{"formula": "HgZn3S3Se", "sg": "P3m1", "xc": "DFT-PBEsol", "lattice parameter along the a axis [Å]": 3.913, "c-axis lattice parameter [Å]": 12.97, "volumetric mass density [g/cm3]": 5.522, "average nearest-neighbor distance [Å]": 2.366}
{"formula": "Ta3NbO10", "sg": "Amm2", "xc": "DFT-PBEsol", "lattice parameter along the a axis [Å]": 7.141, "cell parameter along the b axis [Å]": 7.150, "c-axis lattice parameter [Å]": 9.480, "volumetric mass density [g/cm3]": 5.460, "average nearest-neighbor distance [Å]": 1.870, "shortest Ta–X distance (X in the first shell) [Å]": 1.867}
{"formula": "SnGeSeTe", "sg": "R3m", "case": "+1% uniaxial strain along [0001]", "xc": "DFT-PBE", "lattice parameter along the a axis [Å]": 4.239, "c-axis lattice parameter [Å]": 22.02, "volumetric mass density [g/cm3]": 5.786, "average nearest-neighbor distance [Å]": 2.863, "shortest Sn–X distance (X in the first shell) [Å]": 2.860, "longest Sn–X distance (X = first-shell neighbor) [Å]": 2.860}
{"formula": "Cs2TiF6", "sg": "P-3m1", "case": "-2.4% uniaxial strain along [1-100]", "experiment": "unstrained Cs2TiF6 (P-3m1): density 4.1 g/cm³; unstrained Cs2TiF6 (hexagonal, P-3m1): a = 6.15, c = 4.96 Å (X-ray diffraction)", "xc": "DFT (r2SCAN)", "lattice parameter along the a axis [Å]": 6.108, "c-axis lattice parameter [Å]": 4.997, "volumetric mass density [g/cm3]": 4.326, "average nearest-neighbor distance [Å]": 2.151, "shortest F–X distance (X in the first shell) [Å]": 1.881, "longest F–X distance (X = first-shell neighbor) [Å]": 1.884}
{"formula": "Cs2S3", "sg": "Cmc2_1", "case": "(010) in-plane biaxial strain of +2%", "experiment": "Cs2S3 (Cmc21): a = 7.712, b = 10.939, c = 8.111 Å (diffraction, on the paper's own axes); unstrained Cs2S3 (Cmc21): density 3.47 g/cm³", "xc": "DFT-PBEsol", "lattice parameter along the a axis [Å]": 7.715, "cell parameter along the b axis [Å]": 10.74, "c-axis lattice parameter [Å]": 8.093, "volumetric mass density [g/cm3]": 3.584, "average nearest-neighbor distance [Å]": 2.607, "shortest S–X distance (X in the first shell) [Å]": 2.090}
{"formula": "Mg2Zn2SeTe3", "sg": "Fmm2", "case": "under uniaxial strain of -0.5% in the [100] direction", "xc": "DFT (r2SCAN)", "lattice parameter along the a axis [Å]": 8.622, "cell parameter along the b axis [Å]": 8.724, "c-axis lattice parameter [Å]": 12.44, "volumetric mass density [g/cm3]": 4.551, "average nearest-neighbor distance [Å]": 2.581, "shortest Zn–X distance (X in the first shell) [Å]": 2.505}
{"formula": "Ga5PAs4", "sg": "R3m", "xc": "DFT-PBEsol", "lattice parameter along the a axis [Å]": 3.971, "c-axis lattice parameter [Å]": 48.62, "volumetric mass density [g/cm3]": 5.096, "average nearest-neighbor distance [Å]": 2.419}
{"formula": "Pb10S9Se", "sg": "C2/m", "xc": "DFT (r2SCAN)", "lattice parameter along the a axis [Å]": 30.29, "cell parameter along the b axis [Å]": 4.238, "c-axis lattice parameter [Å]": 8.476, "volumetric mass density [g/cm3]": 7.521, "average nearest-neighbor distance [Å]": 2.976, "∠(a, c) of the conventional cell [degrees]": 98.05}
{"formula": "KRu2S6", "sg": "Fd-3m", "case": "at 8 GPa", "xc": "DFT-PBE", "lattice parameter along the a axis [Å]": 11.14, "volumetric mass density [g/cm3]": 4.161, "average nearest-neighbor distance [Å]": 2.388, "avg. NN distance at the Ru site (6 neighbors) [Å]": 2.317}
{"formula": "Sc3InO6", "sg": "R3", "xc": "DFT-PBE", "lattice parameter along the a axis [Å]": 5.418, "c-axis lattice parameter [Å]": 14.51, "volumetric mass density [g/cm3]": 4.670, "average nearest-neighbor distance [Å]": 2.087, "shortest O–X distance (X in the first shell) [Å]": 2.076, "longest O–X distance (X = first-shell neighbor) [Å]": 2.303}
{"formula": "2H-ZnSe", "case": "(0001) in-plane biaxial strain of +2%", "experiment": "unstrained ZnSe (P63mc): a = 4.003, c = 6.54 Å (single crystal); unstrained ZnSe (wurtzite, P63mc): density 5.266 g/cm³", "xc": "DFT-PBEsol", "lattice parameter along the a axis [Å]": 4.059, "c-axis lattice parameter [Å]": 6.460, "volumetric mass density [g/cm3]": 5.200, "average nearest-neighbor distance [Å]": 2.452, "shortest Zn–X distance (X in the first shell) [Å]": 2.452, "longest Zn–X distance (X = first-shell neighbor) [Å]": 2.469}
{"formula": "HfTi2MoN4", "sg": "P4/mmm", "xc": "DFT-PBEsol", "lattice parameter along the a axis [Å]": 3.054, "c-axis lattice parameter [Å]": 8.631, "volumetric mass density [g/cm3]": 8.789, "average nearest-neighbor distance [Å]": 2.106}
{"formula": "SnGe5Si10", "sg": "P1", "case": "-1.2% uniaxial strain along [010]", "xc": "DFT-PBEsol", "lattice parameter along the a axis [Å]": 6.852, "cell parameter along the b axis [Å]": 7.792, "c-axis lattice parameter [Å]": 7.883, "volumetric mass density [g/cm3]": 3.673, "average nearest-neighbor distance [Å]": 2.374, "shortest Sn–X distance (X in the first shell) [Å]": 2.516}
{"formula": "HfZrTi4N6", "sg": "C2/m", "xc": "DFT-PBEsol", "lattice parameter along the a axis [Å]": 9.671, "cell parameter along the b axis [Å]": 4.338, "c-axis lattice parameter [Å]": 6.113, "volumetric mass density [g/cm3]": 7.443, "average nearest-neighbor distance [Å]": 2.119, "∠(a, c) of the conventional cell [degrees]": 108.5}
{"formula": "Ta3VSe10", "sg": "Cm", "case": "+1% biaxial strain in the (001) plane", "xc": "DFT-PBEsol", "lattice parameter along the a axis [Å]": 12.42, "cell parameter along the b axis [Å]": 6.654, "c-axis lattice parameter [Å]": 10.88, "volumetric mass density [g/cm3]": 5.782, "average nearest-neighbor distance [Å]": 2.396, "shortest Se–X distance (X in the first shell) [Å]": 2.317}
{"formula": "Y2Se2Te", "sg": "I-4m2", "xc": "DFT-PBEsol", "lattice parameter along the a axis [Å]": 4.327, "c-axis lattice parameter [Å]": 17.57, "volumetric mass density [g/cm3]": 4.677, "average nearest-neighbor distance [Å]": 2.784}
{"formula": "TaW3S4Se4", "sg": "P3m1", "xc": "PBE+D3(BJ)", "lattice parameter along the a axis [Å]": 3.254, "c-axis lattice parameter [Å]": 24.73, "volumetric mass density [g/cm3]": 8.614, "average nearest-neighbor distance [Å]": 2.475, "shortest Ta–X distance (X in the first shell) [Å]": 2.455, "longest Ta–X distance (X = first-shell neighbor) [Å]": 2.457}
{"formula": "AgAlO2", "sg": "I4mm", "case": "at 8 GPa", "xc": "r²SCAN+D3(BJ)", "lattice parameter along the a axis [Å]": 3.590, "c-axis lattice parameter [Å]": 7.873, "volumetric mass density [g/cm3]": 5.460, "average nearest-neighbor distance [Å]": 1.929, "shortest Ag–X distance (X any atom) [Å]": 2.328}
{"formula": "Al4PAs3", "sg": "Amm2", "case": "(001) in-plane biaxial strain of -0.8%", "xc": "DFT-PBEsol", "lattice parameter along the a axis [Å]": 3.953, "cell parameter along the b axis [Å]": 7.902, "c-axis lattice parameter [Å]": 11.35, "volumetric mass density [g/cm3]": 3.408, "average nearest-neighbor distance [Å]": 2.413, "shortest Al–X distance (X in the first shell) [Å]": 2.387}
{"formula": "CuScF4", "sg": "Cmmm", "case": "at 1 GPa", "xc": "DFT-PBEsol", "lattice parameter along the a axis [Å]": 6.698, "cell parameter along the b axis [Å]": 7.293, "c-axis lattice parameter [Å]": 3.226, "volumetric mass density [g/cm3]": 3.887, "average nearest-neighbor distance [Å]": 2.029, "avg. NN distance at the Sc site (6 neighbors) [Å]": 2.032}
{"formula": "Cd3Zn3S5Se", "sg": "P3m1", "case": "under uniaxial strain of +1% in the [11-20] direction", "xc": "DFT-PBEsol", "lattice parameter along the a axis [Å]": 3.974, "c-axis lattice parameter [Å]": 19.64, "volumetric mass density [g/cm3]": 4.742, "average nearest-neighbor distance [Å]": 2.382, "shortest Zn–X distance (X in the first shell) [Å]": 2.306, "longest Zn–X distance (X = first-shell neighbor) [Å]": 2.446}
{"formula": "KAs4O6Cl", "sg": "P6/mmm", "experiment": "a = 5.252, c = 8.88 Å (X-ray diffraction)", "xc": "DFT-PBE", "lattice parameter along the a axis [Å]": 5.338, "c-axis lattice parameter [Å]": 9.218, "volumetric mass density [g/cm3]": 3.432, "average nearest-neighbor distance [Å]": 2.097}
{"formula": "AlTaO4", "sg": "C2/m", "experiment": "a = 12.135, b = 3.776, c = 6.449 Å (database entry for the structure in Z. Anorg. Allg. Chem. 596, on the paper's own axes); AlTaO4 (alumotantite, Pbcn): density 7.47 g/cm³", "xc": "DFT-PBE", "lattice parameter along the a axis [Å]": 12.27, "cell parameter along the b axis [Å]": 3.812, "c-axis lattice parameter [Å]": 6.514, "volumetric mass density [g/cm3]": 6.225, "average nearest-neighbor distance [Å]": 1.880}
{"formula": "rutile VO2", "sg": "P42/mnm", "case": "no spin", "experiment": "VO2 (C4 (rutile type), P42/mnm): density 4.65 g/cm³; VO2 (tetragonal, P42/mnm): a = 4.549 Å", "xc": "DFT-PBE", "lattice parameter along the a axis [Å]": 4.618, "c-axis lattice parameter [Å]": 2.782, "volumetric mass density [g/cm3]": 4.644, "average nearest-neighbor distance [Å]": 1.915}